compound  space group  system  functional  remark  result  experiment
GeN4Si2  I-42d, tetragonal  neutral Si interstitial (Si_i), 28-site supercell  HSE06@PBE  -  theoretical gap between the highest occupied and lowest unoccupied levels 1.505 eV  -
monoclinic gallium oxide  -  (100) slab, t_film = 11.9 Å  PBE+D3  -  CBM depth below vacuum 4.78 eV  electron affinity = 4 eV (single crystal, (100) face, photoemission spectroscopy)
intermetallic AgCuAl  P3m1, trigonal  (11-20) slab, t_film = 5.6 Å  PBEsol  -  work function φ 4.18 eV  -
AuCo2NiSn4  P2/m  -  PBE  -  average volume per atom 19.1 Å³ per atom  -
BaPtAs  P213  neutral As-on-Pt antisite, 24-atom cell, from the pure elements  PBE  doubtful: it includes the strain energy of another functional's geometry  energy of formation 1.47 eV  -
C49 titanium disilicide  Cmcm, orthorhombic  (100) slab, t_film = 5.3 Å  LDA  -  work function φ 4.57 eV  TiSi2 (Fddd): work function = 3.95 eV
Mg8SnSi2Ge  I4/mmm  -  revTPSS  doubtful: it includes the strain energy of another functional's geometry  heat of formation -0.20 eV per atom  -
CuPt-ordered Ga2AsSb  R3m  P substituting for As, 1 in 7  PBEsol  -  electronic DOS in a window of about ±0.4 eV centered on the Fermi energy 0.044 states/eV per atom  -
ErAs  Fm-3m  (110) surface, 4.0 Å film  PBEsol  not the ground state; doubtful  work function φ 4.36 eV  -
BaCdSnH2  P3m1  neutral Sn-on-Cd antisite, 40-atom cell, from the pure elements  PBEsol  -  energy of formation 0.59 eV  -
lithium tantalum niobium oxide (Li2TaNbO6)  R3, rhombohedral  -  WC  -  average volume per atom 10.6 Å³ per atom  -
bismuth selenide (Bi3Se4)  R-3m, rhombohedral  nanosheet, 1L  r²SCAN+D4  -  work function φ 4.56 eV  -
In2CS  R3m  (11-20) surface, 7.6 Å film  LDA  doubtful: it includes the strain energy of another functional's geometry  specific surface energy 0.99 J m-2  -
germanium diselenide  -  nanosheet  LDA  -  work function φ 5.80 eV  -
RuSeTe  Pmn21, orthorhombic  (100) slab, t_film = 3.9 Å  optB86b-vdW  -  work function φ 4.92 eV  -
Rh2O3(II)-type indium oxide  -  -  PBE0@PBE  -  theoretical minimum direct energy gap 3.163 eV  In2O3 (cubic, Ia-3): band gap = 2.8 eV
CdHgS2  R3m  -  r²SCAN  -  lattice parameter a 4.178 Å; lattice constant c 20.41 Å; calculated density 6.091 g/cm3; average nearest-neighbor distance ⟨dNN⟩ 2.552 Å; average nearest-neighbor distance around Cd (CN = 4) 2.547 Å  -
Ge3Ni2Pt2Si  Pm, monoclinic  Pb dopant on a Pt site (Pb_Pt) (next to 5 Ge, 4 Ni and 1 Si), 1 of 8 replaced  optB88-vdW  -  electronic DOS in a window of about ±0.4 eV centered on the Fermi energy 0.396 states/eV per atom  -
intermetallic MnPd2Li  Fm-3m, cubic  neutral vacancy on the Pd sublattice (V_Pd), relative to the pure elements, supercell of 32 atoms  PET-OMat-S (machine-learned potential)  -  energy of formation 1.65 eV  -
Ga2Ta3  P4/mbm  (100) surface, 13.7 Å film  optB88-vdW  -  electronic DOS in a window of about ±0.2 eV centered on the Fermi energy 0.590 states/eV per atom  -
MgZn4S5  Imm2  -  LDA  doubtful: it includes the strain energy of another functional's geometry  heat of formation -1.02 eV per atom  -
Br5IMgSn  -  nanosheet  HSE06  doubtful  CBM depth below vacuum 5.04 eV  -
platinum palladium silicide (PtPdSi)  I-4m2, tetragonal  Al dopant on a Si site (Al_Si), 1 of 8 replaced  r²SCAN  -  electronic DOS in a window of about ±0.4 eV centered on the Fermi energy 0.358 states/eV per atom  -
niobium vanadium nitride (NbVN2)  P-6, hexagonal  -  PET-OMat-S (machine-learned potential)  -  elastic stiffness coefficient c44 161.9 GPa; max. Γ phonon freq. (computed cell) 686.5 1/cm  -